First-principles data

Compound & Space group & lab value & Method & Remark & Result \\
\hline
monoclinic Na$_2$MnZr$_2$Se$_6$ & C2/m & - & HSE06 & - & calculated smallest direct gap 1.64 eV \\
CaP7 & P21/c & - & HSE06 & - & calculated smallest direct gap 1.89 eV; calculated E$_{gap}$ with SO coupling 1.62 eV \\
LiCu2AsSe4 & I-42m & - & r2SCAN & - & calculated smallest direct gap 0.23 eV \\
CaCl2-type PtO$_2$ & - & PtO2 (P-3m1): band gap = 1.8 eV (nanostructure, quoted from Jin et al.) & HSE06 & - & calculated smallest direct gap 2.18 eV; calculated E$_{gap}$ with SO coupling 2.05 eV; calculated min. direct gap (incl. SOC) 2.17 eV \\
Na2LiGdBr6 & R3 & - & HSE06 & - & calculated smallest direct gap 5.48 eV \\
monoclinic Li$_3$MnSiO$_4$(CO$_3$) & P2$_1$/m & - & HSE06 & - & calculated smallest direct gap 3.55 eV \\
Ba2Ag2ZnO2Se2 & I4/mmm & - & HSE06 & - & calculated smallest direct gap 1.43 eV; calculated E$_{gap}$ with SO coupling 1.34 eV \\
monoclinic Cs$_3$LaSm$_2$Te$_6$ & C2/m & - & HSE06 & 4f levels left out & calculated smallest direct gap 2.48 eV; calculated E$_{gap}$ with SO coupling 1.71 eV; calculated min. direct gap (incl. SOC) 2.36 eV \\
minrecordite (CaZn(CO$_3$)$_2$) & - & - & HSE06 & - & calculated smallest direct gap 7.11 eV; calculated E$_{gap}$ with SO coupling 6.18 eV \\
orthorhombic Ca$_2$ZnMoN$_4$ & Pmn2$_1$ & - & HSE06 & - & calculated smallest direct gap 3.44 eV; calculated E$_{gap}$ with SO coupling 3.34 eV \\
rhombohedral Co$_2$ScSnO$_6$ & R3 & - & HSE06 & - & calculated smallest direct gap 3.95 eV; calculated E$_{gap}$ with SO coupling 3.76 eV \\
monoclinic C$_2$H$_4$K$_2$N$_8$O$_2$ & P2$_1$/c & - & HSE06 & - & calculated smallest direct gap 5.62 eV; calculated E$_{gap}$ with SO coupling 5.46 eV \\
triclinic KTcBr$_5$ & P-1 & - & HSE06 & - & calculated smallest direct gap 1.83 eV \\
C7H14BrNO & P-1 & - & r²SCAN+rVV10 & - & calculated smallest direct gap 4.29 eV \\
monoclinic C$_{11}$H$_{11}$ClN$_2$O$_4$ & P2$_1$ & - & HSE06 & - & calculated smallest direct gap 5.00 eV; calculated E$_{gap}$ with SO coupling 4.94 eV \\
monoclinic Li$_3$MnSbO$_6$ & C2 & - & HSE06 & - & calculated smallest direct gap 4.35 eV; calculated E$_{gap}$ with SO coupling 4.19 eV \\